At the r2SCAN level, orthorhombic NbNiP₂ in Pnma, orthorhombic shows a volume per atom of 14.1 Å^3/atom. As measured, it has a volume of 13.78 Å³/atom (diffraction).
At the r²SCAN+rVV10 level, monoclinic PdPtGe₂Se₂ in P2₁, monoclinic shows a wavenumber of the softest optical phonon of 96 1/cm and a maximum phonon frequency ω_max at Γ (with NAC) of 272 1/cm.